DFT results

We ran optB88-vdW//rev-vdW-DF2 on CH3CHCH on the Co/Si-terminated (110) surface of CoSi2 (remark: the same calculation in rev-vdW-DF2 missed its lab check) and found that its formation energy (against CH4(g) and H2(g)) is 1.89 eV.

When IrZrSi in Pnma (axes b < a < c) is calculated with DFT (r2SCAN), the lattice constant a is 6.566 Å, the lattice constant b is 3.963 Å and the lattice constant c is 7.396 Å. Experiment gives it a = 6.557, b = 3.942, c = 7.413 Å (orthorhombic Co2Si-type, Pnma setting, powder X-ray diffraction, on the paper's own axes).